In4B2As3Sb3 (space group P3m1, no. 156); PBEsol; near-Fermi-level density of states (DOS, window half-width ≈ 0.4 eV) 0.207 states/eV per atom; Voigt–Reuss–Hill shear modulus 14.14 GPa; isotropic Young's modulus in the Voigt–Reuss–Hill (VRH) scheme 38.99 GPa; single-crystal elastic constant C11 61.10 GPa; single-crystal elastic constant C12 47.84 GPa; single-crystal elastic constant C13 39.36 GPa
Ni2PdFeB2 (space group Fmm2, no. 42); HSE06 (remark: not the ground state); near-Fermi-level density of states (DOS, window half-width ≈ 0.4 eV) 0.323 states/eV per atom; spin polarisation in the vicinity of the Fermi level -32.41 %; largest local spin magnetic moment μ_spin 3.221 μ_B
manganese diantimonide (MnSb2) (space group I4/mcm, no. 140); r2SCAN+SOC; near-Fermi-level density of states (DOS, window half-width ≈ 0.4 eV) 0.495 states/eV per atom; largest local spin magnetic moment μ_spin 3.758 μ_B; largest single-atom μ_orb (magnitude) 0.026 μ_B; vs lab value: MnSb2 (Pnnm): ordered moment 2.7 μB (for Mn, 4 K, powder neutron diffraction)
MoW4Nb (space group P-1, no. 2); r2SCAN+SOC; near-Fermi-level density of states (DOS, window half-width ≈ 0.4 eV) 0.382 states/eV per atom
WKRb2S4 (space group I-42m, no. 121); PBEsol; near-Fermi-level density of states (DOS, window half-width ≈ 0.4 eV) 0.536 states/eV per atom; frequency of the highest optical mode at Γ in the computed cell 426.7 1/cm
Cu3Ni3Sn2 (space group Fmmm); LDA; near-Fermi-level density of states (DOS, window half-width ≈ 0.4 eV) 0.508 states/eV per atom
Ba2Br5 (space group Ibam); HSE06; near-Fermi-level density of states (DOS, window half-width ≈ 0.4 eV) 0.163 states/eV per atom
NiCu4 (space group I4/m); r2SCAN+rVV10; near-Fermi-level density of states (DOS, window half-width ≈ 0.4 eV) 0.499 states/eV per atom